According to PBEsol+DMFT, the (11-20) surface of Rb2MnHgCl6 in R-3 (10.9 Å film) (remark: not the ground state) has a largest paramagnetic-state d-shell local moment at long times of 4.864 μ_B and a highest instantaneous on-site magnetic moment of the d electrons of 4.878 μ_B.

According to DFT (PBEsol), a (001) slab of AuSr2 in No. 58 (9.0 Å thick film) has a γ_surf of 0.6 J/m^2.

At the HSEsol level, a (100) slab of AgF2Na in No. 12 (10.9 Å thick film) shows a calculated E_g (direct) of 3.926 eV.

At the r2SCAN meta-GGA level, Al4Zr2TiO12 in R-3 (remark: doubtful) shows an electron effective mass of 3.95 m₀.

At the vdW-DF3-opt1 level, a (0001) slab of Se4V3 in No. 176 (6.6 Å thick film) shows a work function φ of 4.9 eV.

According to HSE12s, neutral V_{Hf} in HfMoO4 in No. 65 (24-atom simulation cell) has a cell spin magnetic moment of 4 μ_B and a maximum atom-resolved spin moment of 1.068 μ_B.

At the DFT (PBEsol) level, a (100) slab of Nb7Ru in No. 139 (4.6 Å thick film) shows a γ_surf of 2.5 J/m^2.

According to DFT-LDA, the (001) surface of AgCuO2 in P21/c (4.8 Å film) has a work function φ of 6.1 eV.

At the HSE06 hybrid DFT level, a thin (101)-oriented layer of AuCa4Pt (thickness ≈ 12 Å, indexed as {111} in the underlying cubic cell, Mg substituted for the outermost Ca) shows a calculated VBM–CBM gap of 0.0 eV.

According to GAM, BV in No. 141 has a DOS within ~0.4 eV of E_F of 0.357 states/eV per atom.

At the HISS level, neutral V_{Te} in a sheet of BiSiTe3 (30-atom simulation cell) shows an E_vac − E_VBM of 5.7 eV.

At the MACE-MPA-0 (machine-learned potential) level, Si substituting for Sb (site 3 of 7) in In2Ga5Sb7 in Cm (1 in 21) shows a substitutional energy of 0.8 eV.

According to DFT (PBEsol), AgAlTe2 in Pmn21 has a cell volume per atom of 30 Å³/atom. Experiment gives AgAlTe2 (I-42d) a volume of 29.31 Å³/atom (diffraction).

At the PBEsol+DMFT level, a (001) slab of FePt2 in No. 139 (17.0 Å thick film) shows a largest paramagnetic-state d-shell local moment at long times of 2.695 μ_B and a highest instantaneous on-site magnetic moment of the d electrons of 2.899 μ_B.

At the SG4 level, AlGaMgO4 in No. 74 shows a Debye temperature from elastic constants of 689.1 K.

According to HSE06 hybrid DFT, a (11-20) slab of ClH2Y in No. 191 (7.6 Å thick film) has an electron affinity (EA) of 2.9 eV.

At the r2SCAN meta-GGA level, neutral Ag_{In} in AgBiIn in No. 216 (24-atom simulation cell) shows a mean outward displacement of first-shell atoms from the defect site of 0.012 angstrom and a largest displacement of a host atom of 0.081 angstrom.

At the r2SCAN+SOC level, Ag_{Au} in tetra-auricupride (AuCu) (Ag doping level: 25%) shows a DOS within ~0.4 eV of E_F of 0.291 states/eV per atom.

At the PET-MAD-S 1.6 (machine-learned potential) level, a neutral Sb vacancy (site 2 of 2) in Ca8Sb5P in I-4 (28-atom cell, from the pure elements) shows an energy of formation of 0.8 eV.

At the HSE06 hybrid DFT level, neutral V_{W} (next to 4 Se and 2 Te) in MoSe3TeW in No. 25 (24-atom simulation cell) shows a calculated HOMO-LUMO gap of 0.000 eV.

At the HSE06 hybrid DFT level, neutral Cu_{Zr} (site 2 of 2) in CuGaZr in No. 44 (relative to the pure elements, supercell of 24 atoms) (remark: doubtful: it includes the strain energy of another functional's geometry) shows an energy of formation of 2.0 eV.

According to MVS, neutral V_{P} in Al2P2Sr in No. 194 (40-atom simulation cell) (remark: doubtful: the moment doesn't fit the electron count, so bands are partly filled on this k-mesh) has a cell spin magnetic moment of 0.556 μ_B and a maximum atom-resolved spin moment of 0.025 μ_B.

At the DFT (PBEsol) level, neutral Sb_{In} in a sheet of InSbSe3 (relative to the pure elements, supercell of 35 atoms) shows an energy of formation of 0.6 eV.

According to SG4, Hg_{Cd} in CdGeYb in No. 157 (on 1 of 9 sublattice sites) (remark: doubtful) has a DOS within ~0.4 eV of E_F of 0.176 states/eV per atom.

According to r2SCAN meta-GGA, Si_{As} in AsGa4N2P in No. 38 (on 1 of 6 sublattice sites) has a unit cell dimension a of 3.468 angstrom, a unit-cell edge length b of 7.168 angstrom, a lattice parameter c of 10.21 angstrom, a doped-site bond distance d_avg, averaged over the 4 nearest neighbours of 2.378 angstrom and a per-atom volume change ΔV/V_0 of -0.417 %.

At the r2SCAN meta-GGA level, AgCo2 in No. 164 shows a unit cell dimension a of 2.644 angstrom, a lattice parameter c of 12.93 angstrom, a ρ_calc of 9.581 g/cm³, an average nearest-neighbor distance ⟨d_NN⟩ of 2.479 angstrom and a separation of the closest pair of atoms of 2.397 angstrom.

According to HSE06 hybrid DFT, Ta substituting for Cu in CaCuO2 in P4/mmm (1 in 8) (remark: doubtful: it includes the strain energy of another functional's geometry) has a substitutional energy of -4.2 eV.

According to r2SCAN meta-GGA, Al2C2CrV3 in No. 156 (remark: doubtful: it includes the strain energy of another functional's geometry) has a formation energy from the elements of -0.5 eV/atom.

According to r2SCAN meta-GGA, Cd_{Al} in Al3RuSc2 in No. 194 (Cd doping level: 16.7%) has a unit cell dimension a of 5.299 angstrom, a lattice parameter c of 8.636 angstrom, a doped-site bond distance d_avg, averaged over the 6 nearest neighbours of 2.716 angstrom and a per-atom volume change ΔV/V_0 of 2.370 %.

At the r2SCAN meta-GGA level, C_{N} in MoNNa5O4 in No. 63 (on 1 of 4 sublattice sites) shows a cell spin magnetic moment of 1 μ_B.

According to r2SCAN+SOC, a (110) slab of AuLa3Zn2 in No. 123 (7.9 Å thick film) (remark: doubtful) has a DOS within ~0.2 eV of E_F of 1.004 states/eV per atom.

According to HSE06 hybrid DFT, La4LuO9Y in No. 8 has a calculated largest E_g near the Fermi energy of 5.436 eV and a calculated HOMO-LUMO gap of 5.436 eV.